Computed values

rigid-ion Morse (force field) run on geikielite (MgTiO3) in R-3 finished: lowest Γ-point phonon frequency excluding acoustic modes (imaginary reported as negative) = 214.9 cm^-1
PET-OMat-S+D3(BJ) (machine-learned potential) run on orthorhombic SrZrO₃ in Pnma finished: mean atomic volume = 13.9 Å^3/atom [measured: volume 13.79 Å³/atom (diffraction)]
PBEsol run on V₄Zn₅ in I4/mmm, -0.8% biaxial strain in the (001) plane finished: mean atomic volume = 13.3 Å^3/atom [measured: unstrained V4Zn5 (I4/mmm): volume 14.22 Å³/atom (diffraction)]
PBE+D3 run on rhombohedral Bi₂Se₃ in R-3m finished: elastic stiffness constant C44 = 21.82 GPa